Simulation summary

According to HSEsol, SbBPAs [R3m] has a density of states within about 0.2 eV of the Fermi level of 0.190 states/eV per atom and a mean Fermi velocity of 15.45 10⁵ m/s.

According to PBEsol, TiFe4Ir [F-43m] (-1.2% uniaxial strain along [001]) has a density of states within about 0.2 eV of the Fermi level of 1.204 states/eV per atom, a spin polarisation near the Fermi level of -11.92 %, a largest spin moment on one atom of 1.676 μB, a magnetocrystalline anisotropy (positive for an easy axis) of 0.017 meV/atom, a magnetocrystalline anisotropy per volume (positive for an easy axis) of 0.236 MJ/m³ and an orbital moment of the most magnetic element of 0.080 μB.

At the LDA level, Ca2RuO4 [I4/mmm] shows a density of states within about 0.2 eV of the Fermi level of 0.429 states/eV per atom.

According to optB88-vdW, Ba3BiAs4 [Immm] (remark: doubtful) has a density of states within about 0.2 eV of the Fermi level of 0.385 states/eV per atom.

At the BEEF-vdW level, gamma-MoC [P-6m2] (-2% uniaxial strain along [1-100]) shows a density of states within about 0.2 eV of the Fermi level of 0.217 states/eV per atom, a mean Fermi velocity of 5.470 10⁵ m/s, an energy relative to the unstrained cell of 7.608 meV/atom and a uniaxial stress, positive in tension of -11.45 GPa.

According to r²SCAN, CrPt7 [Fm-3m] has a density of states within about 0.2 eV of the Fermi level of 1.412 states/eV per atom, a shear modulus (Hill average) of 70.10 GPa, a Young's modulus (Hill average) of 192.6 GPa, an elastic constant C11 of 325.5 GPa, an elastic constant C12 of 218.0 GPa and an elastic constant C44 of 83.77 GPa.

According to TASK, Ru6PtNi2 [P-3m1] (at 3 GPa) has a density of states within about 0.2 eV of the Fermi level of 1.161 states/eV per atom.

According to MGGAC, MoN [Pnma] (-2.4% uniaxial strain along [001]) has a density of states within about 0.2 eV of the Fermi level of 0.372 states/eV per atom.

At the PBEsol level, CoPd7 [Fm-3m] (on the lattice of CoFe7) shows a density of states within about 0.2 eV of the Fermi level of 1.219 states/eV per atom, a spin polarisation near the Fermi level of -22.21 %, a shear modulus (Hill average) of 231.9 GPa, a Young's modulus (Hill average) of 642.3 GPa, an elastic constant C11 of 1084 GPa and an elastic constant C12 of 849.8 GPa.

At the v2-sregTM level, Ni2ZrTi [C2/m] shows a density of states within about 0.2 eV of the Fermi level of 0.632 states/eV per atom.

According to PBEsol, Cr6GaGe [Pm-3] (+1.2% biaxial strain in the (001) plane) has a density of states within about 0.2 eV of the Fermi level of 0.773 states/eV per atom, an energy relative to the unstrained cell of 4.690 meV/atom and a mean in-plane stress, positive in tension of 5.844 GPa.

At the rev-vdW-DF2 level, ordered SnS0.5Se1.5 [P3m1] shows a density of states within about 0.2 eV of the Fermi level of 0.466 states/eV per atom.

According to PBEsol, ZrNb [Pmm2] has a density of states within about 0.2 eV of the Fermi level of 1.677 states/eV per atom.

At the PBEsol level, SrMgAg2Ga2 [P-3m1] shows a density of states within about 0.2 eV of the Fermi level of 0.408 states/eV per atom.

According to vdW-DF, Ca2FeMoO6 [P4/mmm] (on the lattice of Sr2FeMoO6) has a density of states within about 0.2 eV of the Fermi level of 0.267 states/eV per atom, a spin polarisation near the Fermi level of -52.39 % and a largest spin moment on one atom of 3.454 μB. Experimentally, unstrained Ca2FeMoO6 (P21/c) has an ordered moment of 4 μB (for Fe, neutron diffraction).

According to PBEsol, TaWN2 [Imm2] has a density of states within about 0.2 eV of the Fermi level of 0.344 states/eV per atom, a shear modulus (Hill average) of 223.0 GPa, a Young's modulus (Hill average) of 560.5 GPa, a Poisson's ratio (Hill average) of 0.257, a longitudinal speed of sound in a polycrystal of 6.568 km/s and a transverse speed of sound in a polycrystal of 3.758 km/s.

According to r2SCAN+SOC, Mg2Y6N [Fm-3m] (-1.6% biaxial strain in the (001) plane) has a density of states within about 0.2 eV of the Fermi level of 0.825 states/eV per atom, an energy relative to the unstrained cell of 4.726 meV/atom and a mean in-plane stress, positive in tension of -1.718 GPa.

According to PBEsol, CsCl-type TiRu (+1.5% uniaxial strain along [111]) has a density of states within about 0.2 eV of the Fermi level of 0.253 states/eV per atom, a mean Fermi velocity of 7.300 10⁵ m/s, an energy relative to the unstrained cell of 2.126 meV/atom and a uniaxial stress, positive in tension of 3.464 GPa.

According to AM05, Y2Ni3InGe4 [P-4m2] (remark: doubtful) has a density of states within about 0.2 eV of the Fermi level of 0.342 states/eV per atom.

At the rMS-RPBEl level, Pd5Cd [C2/m] shows a density of states within about 0.2 eV of the Fermi level of 1.344 states/eV per atom.

According to MS0, Zr3IrCoNiAl3 [P-6] has a density of states within about 0.2 eV of the Fermi level of 0.496 states/eV per atom.

At the v2-sregTM level, Pu4BiPb3 [Pm-3m] (remark: not the ground state) shows a density of states within about 0.2 eV of the Fermi level of 3.193 states/eV per atom, a spin polarisation near the Fermi level of 65.20 % and a largest spin moment on one atom of 5.228 μB.

According to HSE06, NaCl-type CdTe (+1.5% biaxial strain in the (111) plane) has a density of states within about 0.2 eV of the Fermi level of 0.310 states/eV per atom, a mean Fermi velocity of 5.192 10⁵ m/s, an energy relative to the unstrained cell of 1.916 meV/atom and a mean in-plane stress, positive in tension of 1.182 GPa.

At the r²SCAN level, Sc6RuTe2 [P-62m] (-0.75% uniaxial strain along [1-100]) (remark: doubtful: the cells may differ in a second way, such as a distortion that only some of them made, so their differences needn't come from the stated change) shows a density of states within about 0.2 eV of the Fermi level of 0.907 states/eV per atom.

At the vdW-DF3-opt1 level, Ti2ReGa2 [P4/mbm] shows a density of states within about 0.2 eV of the Fermi level of 0.401 states/eV per atom.

At the WC level, Nb4Mo3Ru [Pmmm] shows a density of states within about 0.2 eV of the Fermi level of 0.587 states/eV per atom.

According to SCAN+rVV10, CaCu3PdZn2 [Fmm2] (remark: doubtful) has a density of states within about 0.2 eV of the Fermi level of 0.334 states/eV per atom.

At the r²SCAN level, Ba2IrO4 [P2/m] shows a density of states within about 0.2 eV of the Fermi level of 0.271 states/eV per atom, a spin polarisation near the Fermi level of -95.84 %, a shear modulus (Hill average) of 35.59 GPa, a Young's modulus (Hill average) of 92.94 GPa, a largest spin moment on one atom of 0.481 μB and a Poisson's ratio (Hill average) of 0.306. Measurements on Ba2IrO4 (I4/mmm) find an ordered moment of 0.34 μB (for Ir, muon spin rotation).

According to MVS, Sc3Sn [Pm-3m] has a density of states within about 0.2 eV of the Fermi level of 1.877 states/eV per atom and a mean Fermi velocity of 2.284 10⁵ m/s.

At the WC level, SnTe2 [I4/mcm] shows a density of states within about 0.2 eV of the Fermi level of 0.231 states/eV per atom.

At the WC level, NiCuAl3 [Imm2] shows a density of states within about 0.2 eV of the Fermi level of 0.290 states/eV per atom.

According to r²SCAN, SnSbSe2 [P2_1/m] (-1.5% biaxial strain in the (001) plane, other dimensions held) has a density of states within about 0.2 eV of the Fermi level of 0.182 states/eV per atom, an energy relative to the unstrained cell of 2.866 meV/atom and a mean in-plane stress, positive in tension of -1.000 GPa.